Simulation summary

Formula; Space group; System; experiment; Functional; Volume [Å³/atom]
FeCoNi3; R3m; at 8 GPa; -; PET-OMat-S (machine-learned potential); 10
C10H8Br2Cl2N2Pt; P-1; -; volume = 13.07 Å³/atom (150 K, diffraction); PET-MAD-S 1.6+D3(BJ) (machine-learned potential); 13